Simulation summary

formula	symmetry	case	method	remark	result	measured
ordered Cs₀.₅Rb₀.₅LiZnO₂	C222, no. 21	+2% strain along the [001] axis, no transverse cell relaxation	PBEsol	-	strain energy per atom 2.169 meV per atom; applied uniaxial stress (σ > 0 for tension) 2.384 GPa	-
Zr₃S₂Se₄	R3, no. 146	-2% uniaxial deformation along [0001]	r2SCAN+D3(BJ)	without LO-TO splitting	top zone-centre optical mode 306 cm⁻¹	-
RhPtScMg	F4̄3m, no. 216	-	LDA	without LO-TO splitting	top zone-centre optical mode 309 cm⁻¹	-
YNbGa	P4/nmm	-	PBEsol	-	c-axis resistivity–mean free path product 39.03 10⁻¹⁶ Ω m²	-
HfZrO4	Cmmm	+1% biaxial strain in the (100) plane	HSE06	-	calculated minimum vertical band gap 5.154 eV	-
AlCuPtAg	Pmmm, no. 47	-	HSE06	-	calculated band gap 0.0 eV	-
Ag2Cu3Ge	R-3m	-	r²SCAN	-	basal-plane resistivity due to electron-phonon scattering at 300 K 14.44 micro-ohm cm; phonon-limited electrical resistivity ρc at 300 K 9.122 micro-ohm cm; electron-phonon coupling strength λ 0.436; electron MFP at 300 K 9.527 nm	-
silver aluminum selenide	P4̄m2, no. 115	-	HSE06	-	calculated band gap 1.8 eV	AgAlSe2 (I-42d): band gap = 2.55 eV
Ag₂BaSi₂	I4/mmm, no. 139	under biaxial strain of +1% in the (110) plane	r²SCAN	-	wavenumber of the lowest-lying optical phonon at the Brillouin zone centre (negative if imaginary) 63.34 cm⁻¹	-
Sc₂S	P3̄m1, no. 164	-	PBEsol	-	N(E) within ~0.2 eV of EF 0.952 states/eV per atom; average Fermi velocity 2.160 10⁵ m/s; direction-averaged Drude plasma frequency 2.562 eV; basal-plane Drude plasma energy ħω_p 2.502 eV; intraband plasma frequency ωp (E ∥ c) 2.678 eV; ⟨ρλ⟩ (orientational average) 20.07 10⁻¹⁶ Ω m²	-
GaYAg₂Se₄	I4̄, no. 82	-	WC	-	atomic volume 27 A^3/atom	-
Ga₂Zn₂MgBa	P3̄m1, no. 164	-	HSE06	-	calculated band gap 0.0 eV	-